Calculated properties

Cr<sub>3</sub>GeN (space group P-42<sub>1</sub>m) | DFT (PBE) | magnetic moment per atom: 0.11 μB per atom
CrB2O3F2 (space group C2/m) | r2SCAN+rVV10 | magnetic moment per atom: 0.00 μB per atom
H<sub>2</sub>O<sub>3</sub>Si<sub>2</sub> (space group R-3) | r2SCAN+D4 | cell volume per atom: 12.2 A^3/atom; vs experimental value: volume = 12.79 Å³/atom (100 K, diffraction)
chalcopyrite AgGaTe<sub>2</sub> | r2SCAN+rVV10 | cell volume per atom: 30.1 A^3/atom; vs experimental value: volume = 29.51 Å³/atom (diffraction)
Ge<sub>5</sub>La<sub>3</sub>Ni (space group R32) | r2SCAN meta-GGA | cell volume per atom: 22.7 A^3/atom
FeO<sub>4</sub>Os (space group P312) | r2SCAN+U | calculated E<sub>g</sub>: 0.00 eV
Ba2BiTaO6 (space group R-3) | r2SCANh | cell volume per atom: 15.7 A^3/atom
B<sub>6</sub>Ni<sub>3</sub>Sc<sub>2</sub> (space group Cmmm) | DFT (PBE) | calculated E<sub>g</sub>: 0.00 eV
LiTaS3 (space group C2/m), no spin | r2SCAN meta-GGA | ρ: 4.64 g/cc | cohesive energy: 4.88 eV atom⁻¹
AuCs<sub>2</sub>Ge<sub>4</sub>Rb (space group Pmmn) | HSE06 hybrid DFT | calculated E<sub>g</sub>: 1.19 eV
Ba<sub>2</sub>Cl<sub>3</sub>Te (space group I4/mmm) | DFT (PBE) | magnetic moment per atom: 0.00 μB per atom
Dy<sub>2</sub>MgSi<sub>2</sub> (space group P4/mbm) | r2SCAN meta-GGA | N<sub>d</sub>(E<sub>F</sub>) of Dy: 0.47 per eV per Dy atom